First-principles data

zinc-blende aluminum phosphide(110) surface (space group F-43m, #216), 15.6 Å thick by HSE06 hybrid DFT → calculated bandgap energy 1.99 eV [experimental value: bulk AlP (F-43m): band gap = 2.45 eV (300 K, indirect)]
ordered Mg0.5Zn0.5O(11-20) surface (space group P3m1, #156), 8.2 Å thick by GGA-PBE → calculated bandgap energy 2.26 eV [experimental value: Mg0.5Zn0.5O (alloy): band gap = 4.5 eV (film, metastable solid solution)]
ordered Hf0.25Zr0.75Se2 (space group C222, #21) by r2SCAN meta-GGA → calculated bandgap energy 0.26 eV
Ga2NAs (space group R3m), (11-20) surface, 5.4 Å film by GGA-PBE → calculated bandgap energy 0.37 eV
hafnium silicon selenide(100) surface (space group P4/nmm, #129), 5.3 Å thick by HSE06 hybrid DFT → calculated bandgap energy 0.00 eV
S1 Se2 Zn3(11-20) surface (space group P3m1, #156), 4.0 Å thick by PBE+D4 → calculated bandgap energy 2.54 eV
zinc-blende GaAs (space group F-43m), (110) surface, 4.0 Å film by HSE06@PBE → calculated bandgap energy 2.18 eV [experimental value: bulk GaAs (F-43m): band gap = 1.43 eV (bulk)]
rhombohedral Bi2Se3 (space group R-3m), sheet, 2 layers by HSE06 hybrid DFT → calculated bandgap energy 0.91 eV [experimental value: Bi2Se3 (tetradymite-type layered, R-3m): optical gap = 0.82 eV (few layers, film, 2 layers, optical absorption)]
Ru2 Ta1 Ti1(110) surface (space group P4/mmm, #123), 8.7 Å thick by WC → calculated bandgap energy 0.00 eV
CuAu-ordered In0.5Ga0.5P by HSE06@PBE → calculated bandgap energy 1.75 eV [experimental value: In0.5Ga0.5P (phase not stated): band gap = 1.86 eV (lattice-matched to GaAs; varies with ordering)]
Au3 Cu1 In2(110) surface (space group P4mm, #99), 10.0 Å thick by r²SCAN+D4 → calculated bandgap energy 0.00 eV
wurtzite Si0.5Ge0.5 by HSE06@PBE → calculated bandgap energy 0.97 eV [experimental value: Si0.5Ge0.5 (alloy, amorphous): optical gap = 1.43 eV (film, hydrogenated a-Si,Ge:H, about 50 at.% Ge, magnetron sputtered, Tauc plot)]
zinc oxide, (10-10)-oriented slab, approximately 11 Å thick, with Cd on the outermost Zn sites by WC → calculated bandgap energy 0.63 eV
S1 Sb6 Te8 (space group C2/m, #12), two-dimensional (2D) nanosheet, 2L by SCAN → calculated bandgap energy 0.45 eV
rhombohedral sodium niobate(11-20) surface (space group R3c, #161), 8.2 Å thick by GGA-PBEsol → calculated bandgap energy 2.86 eV [experimental value: bulk NaNbO3 (Pbcm): band gap = 3.4 eV (approximate typical value)]
Al1 B2 In1 Sb4(010) surface (space group Cm, #8), 6.1 Å thick by GGA-PBEsol (remark: doubtful: the gap is so narrow that the bands may be crossed or inverted) → calculated bandgap energy 0.03 eV